Computed values

Na2O2Pt in Immm, +1.5% uniaxial deformation along [001], cell otherwise fixed | GGA-PBE | total (electronic + ionic) dielectric constant 9.7
cubic lead titanate, initial space group: Pm-3m | MACE-MPA-0 (machine-learned potential) | cell volume per atom 12.6 Å^3/atom; vs measured: PbTiO3 (P4mm): volume = 12.63 Å³/atom (diffraction)
ordered In0.75Ga0.25P in P-43m, -3% uniaxial deformation along [110], cell otherwise fixed | MACE-MPA-0+D3(BJ) (machine-learned potential) | strain energy 9.085 meV/atom | longitudinal stress in uniaxial tension (+) or compression (−) -4.075 GPa
vacancy-ordered double perovskite rubidium hafnium chloride in Fm-3m | MACE-MPA-0 (machine-learned potential) | cell volume per atom 31.8 Å^3/atom
GeBi2S2Te2 in Imm2 | GGA-PBE | ΔH_f -0.13 eV/atom
H3Ru in R-3c, under an applied pressure of 12 GPa | WC | density of states N(E) averaged over approximately E_F ± 0.2 eV 0.216 states/eV per atom | max. atomic spin moment m_s 0.000 Bohr magnetons
AlCoCu in F-43m, ε_biax = +0.5% in the (111) plane | GGA-PBE | density of states N(E) averaged over approximately E_F ± 0.2 eV 1.028 states/eV per atom | Fermi-surface average of v_F 2.576 10⁵ m/s | spin polarization around the Fermi energy -41.28 % | max. atomic spin moment m_s 0.686 Bohr magnetons | strain energy 0.031 meV/atom | ⟨σ_∥⟩ (tension positive) 0.107 GPa
Cl2HfSr in P-3m1 | PET-MAD-S 1.6 (machine-learned potential) (remark: without LO-TO splitting) | highest-frequency Γ mode without LO–TO splitting 190 cm^-1